PET-OMAD-S (machine-learned potential) run on YPd2Si2 (space group #139) finished: bulk modulus = 134 GPa
GGA-PBEsol run on Mg3ZnO4 (space group #123), -2.4% (001) biaxial strain finished: bulk modulus = 185 GPa
GGA-PBEsol run on CdZnS2 (space group #156) finished: bulk modulus = 67 GPa
GGA-PBEsol run on Mo (space group Im-3m), at 7.5 GPa finished: bulk modulus = 312 GPa [expt.: Mo (body-centred cubic, Im-3m) at ambient pressure: bulk modulus 272 GPa (XRD in diamond-anvil cell)]
GGA-PBEsol run on Cs2ClF (space group P4/mmm) finished: bulk modulus = 17 GPa
PET-OMAD-S (machine-learned potential) run on diamond cubic tin finished: bulk modulus = 42 GPa [expt.: bulk modulus 42.5 GPa (semiconducting form)]
r²SCAN run on Ta3MoC2 (space group #156) finished: bulk modulus = 274 GPa
GGA-PBEsol run on beta-cristobalite SiO2 (space group I-42d) finished: bulk modulus = 23 GPa [expt.: SiO2 (phase not stated): bulk modulus 37.8 GPa (298 K, crystalline, molar volume 22.69 cm3)]
GGA-PBEsol run on InAlPAs (space group Pmm2) finished: bulk modulus = 70 GPa
GGA-PBEsol run on cubic perovskite barium stannate, at 20 GPa finished: bulk modulus = 244 GPa [expt.: BaSnO3 (cubic perovskite, Pm-3m): bulk modulus 176 GPa (powder, 300 K, high-pressure synchrotron x-ray diffraction)]
DFT-LDA run on Al2NP (space group #115) finished: bulk modulus = 130 GPa
GGA-PBEsol run on zincblende gallium arsenide finished: bulk modulus = 70 GPa [expt.: bulk modulus 75.5 GPa (zincblende, 300 K)]
DFT-LDA run on Sr3SnTe4 (space group #221) finished: bulk modulus = 41 GPa
GGA-PBEsol run on RuAl (ruthenium aluminide) (space group #198) finished: bulk modulus = 205 GPa [expt.: RuAl (Pm-3m): bulk modulus 208 GPa (polycrystal, experimental column of Table 8)]
GGA-PBEsol run on RuMoCSi (space group #156) finished: bulk modulus = 261 GPa
PET-OMAD-S (machine-learned potential) run on GeC7 (space group P-43m) finished: bulk modulus = 323 GPa